With RPBE, we obtain for trigonal Ti2HfCN2 (P3m1, trigonal) ((0001) biaxial strain, ε = -1.2%) a volume of 10.6 Å³ per atom. Calculations on In2Ga2N3As (Pmm2) with PET-MAD-S 1.6 (machine-learned potential) yield a volume of 15.9 Å³ per atom. In experiments on Ir (Fm-3m), the volume is 14.15 Å³/atom (diffraction). With revPBE, we obtain for hcp iridium (P63/mmc, hexagonal) a volume of 14.7 Å³ per atom. In experiments on MoAl3 (Cm), the volume is 15.11 Å³/atom (diffraction). Calculations on D022 MoAl3 with r²SCAN yield a volume of 14.9 Å³ per atom. Experiment gives LaNbO4 (C2/c) a volume of 13.95 Å³/atom (diffraction). Calculations on tetragonal lanthanum niobate (LaNbO4) (P-4m2, tetragonal) with SevenNet-l3i5 (machine-learned potential) yield a volume of 12.9 Å³ per atom. With PET-OMAD-S (machine-learned potential), we obtain for triclinic Zn4SiGe3N8 (P1, triclinic) (under uniaxial strain of +2.4% in the [010] direction) a volume of 11.8 Å³ per atom. With PET-MAD-S 1.6 (machine-learned potential), we obtain for half-Heusler NiZnSb (under uniaxial strain of +0.5% in the [111] direction) a volume of 17.0 Å³ per atom. In experiments on AlAg (R-3m), the volume is 17.18 Å³/atom (diffraction). Calculations on AlAg (P4/mmm) with PET-OMAD-S (machine-learned potential) yield a volume of 16.3 Å³ per atom. Calculations on trigonal C5Si7 (P3m1, trigonal) with GFN1-xTB (tight binding) (remark: doubtful: it relaxed to a cell whose proportions differ from the given one's by over 8%) yield a volume of 13.4 Å³ per atom. Calculations on orthorhombic MgZnBr4 (Cmmm, orthorhombic) with LDA yield a volume of 24.4 Å³ per atom. With r²SCAN, we obtain for monoclinic Hf2TiVO8 (Cm, monoclinic) (under uniaxial strain of -0.75% in the [001] direction) a volume of 13.0 Å³ per atom. With GGA-PBEsol, we obtain for rhombohedral lithium osmate (LiOsO3) (R-3c, rhombohedral) a volume of 9.8 Å³ per atom. With GGA-PBEsol, we obtain for MgZn3O4 (P3m1) (+1% uniaxial strain along [0001]) a volume of 11.9 Å³ per atom. Calculations on tetragonal hafnium titanate (HfTiO4) (I-4m2, tetragonal) (at 3 gigapascals) with revPBE yield a volume of 13.0 Å³ per atom. With GGA-PBEsol, we obtain for orthorhombic HfZrN2 (Fdd2, orthorhombic) a volume of 11.6 Å³ per atom. With revPBE, we obtain for tetragonal RhAl2 (P4/mmm, tetragonal) a volume of 17.3 Å³ per atom. With LDA, we obtain for rhombohedral PbSnAs2 (R3m, rhombohedral) a volume of 31.7 Å³ per atom. With LDA, we obtain for hexagonal WMoS2Te2 (P-6m2, hexagonal) (at 6 gigapascals) a volume of 18.9 Å³ per atom. With SevenNet-l3i5 (machine-learned potential), we obtain for tetragonal GdRuNiSi2 (I-4m2, tetragonal) (under uniaxial strain of +2.25% in the [001] direction) a volume of 16.2 Å³ per atom. Calculations on trigonal InGa3Sb4 (P3m1, trigonal) ((0001) biaxial strain, ε = +3%) with PBEsol+D3(BJ) yield a volume of 30.3 Å³ per atom. Experimentally, unstrained TiFe2 (P63/mmc) has a volume of 13.00 Å³/atom (diffraction). Calculations on C14 TiFe2 (under uniaxial strain of +3% in the [11-20] direction) with EAM (force field) yield a volume of 13.4 Å³ per atom. With GGA-PBEsol, we obtain for rhombohedral RuPtNi2 (R-3m, rhombohedral) a volume of 12.5 Å³ per atom. With GGA-PBE, we obtain for Laves phase RbBi2 ((001) biaxial strain, ε = -1%) a volume of 38.1 Å³ per atom. Calculations on hexagonal PtPdSi (P63/mmc, hexagonal) with SevenNet-l3i5 (machine-learned potential) yield a volume of 14.6 Å³ per atom.